1. Na₂BrCl in #65: BEEF-vdW volume 34 Å³/atom
2. Hf₂ZnGa in #123: DFT (PBEsol) elastic constant C13 100.2 GPa, elastic constant C33 162.1 GPa, elastic constant C44 89.53 GPa, Drude plasma energy (mean over directions) 4.527 eV, Drude plasma energy (in the basal plane) 5.177 eV, Drude plasma energy (along c) 2.808 eV
3. Ga2Al2N3As in P3m1, at 10 GPa: DFT (r2SCAN) density of states within about 0.2 eV of the Fermi level 0.125 states/eV per atom
4. Hf₄N in #65, at the lattice parameters of Ti₄N: WC density of states within about 0.2 eV of the Fermi level 0.540 states/eV per atom
5. TaNiCu₄ in #216, at the lattice parameters of TaPtCu₄: MS1 density of states within about 0.2 eV of the Fermi level 0.622 states/eV per atom
6. B3AlP3As in Amm2, at 3 GPa: GFN1-xTB (tight binding) lowest optical phonon at the zone centre (negative if imaginary) -78.66 cm⁻¹
7. Ba₂WO₅ in #62, +2% uniaxial strain parallel to [001]: PET-MAD-S 1.6 (machine-learned potential) energy relative to the unstrained cell 2.176 meV/atom, uniaxial stress, positive in tension 2.258 GPa
8. Sr₂Mg₂PdPtSi₄ in #21, +0.75% (100) biaxial strain: PET-OMat-S (machine-learned potential) volume 20 Å³/atom
9. Cs4KCuO2Te in P4/mmm: DFT-LDA (remark: doubtful) hole mass (harmonic mean over directions) 2.039 m_e
10. LaCr2Ge2C in P4/mmm: DFT (PBEsol) volume 15 Å³/atom
11. HfBC in #194: DFT (PBEsol) lowest optical phonon at the zone centre (negative if imaginary) 76.16 cm⁻¹, resistivity from phonons at 300 K (in the basal plane) 21.13 μΩ cm, resistivity from phonons at 300 K (along c) 19.79 μΩ cm, electron-phonon coupling constant λ 1.114, electrons' mean free path at 300 K 3.834 nm
12. Nb₃Zn₂In in #123, at the lattice parameters of Hf₃Zn₂In: DFT (PBEsol) (remark: without LO-TO splitting) highest zone-center phonon 205 cm-1
13. KAgZn₃O₄ in #8, +1.6% (010) biaxial strain: HLE17 calculated band gap 1.3 eV
14. CaBiO₃ in #146: WC (remark: doubtful: it includes the strain energy of another functional's geometry) formation energy -1.9 eV/atom
15. CaHOF in #31: SevenNet-0 (machine-learned potential) volume 13 Å³/atom
16. ScBa₂TaO₆ in #38, at the lattice parameters of ScPb₂TaO₆: sX-LDA calculated smallest direct gap 2.689 eV [lab value: unstrained ScBa2TaO6 (Fm-3m): band gap 4.66 eV (powder, diffuse reflectance)]
17. Cs₂AgRhCl₆ in #225, at the lattice parameters of Cs₂KRhCl₆: TASK calculated smallest direct gap 1.234 eV
18. Ag₃Pt₅ in #38: AM05 formation energy 0.1 eV/atom
19. HfTi2C2 in R-3m: PBEsol+DMFT calculated band gap 0.0 eV
20. BaCuGe₃ in #107: DFT (r2SCAN) density 6.563 g/cm³, mean distance to the nearest neighbour 2.710 Å, lattice constant a 4.553 Å, lattice constant c 10.22 Å, mean distance from the Cu site to its 5 nearest neighbours 2.534 Å
21. TlGeSbBr₆ in #149: PET-OMat-S (machine-learned potential) bulk modulus 13 GPa
22. Zn₂HgAsI₃ in #6, +0.8% (010) biaxial strain: PET-OMAD-S (machine-learned potential) lowest optical phonon at the zone centre (negative if imaginary) 26.93 cm⁻¹
23. SiH₃Br in #36, at 4 gigapascals: rVV10 calculated band gap 4.0 eV
24. Cs₂MgCl₄ in #139, at the lattice parameters of Cs₂CdCl₄: hybrid DFT (HSE06) mean distance to the nearest neighbour 2.832 Å, mean distance from the Mg site to its 6 nearest neighbours 2.594 Å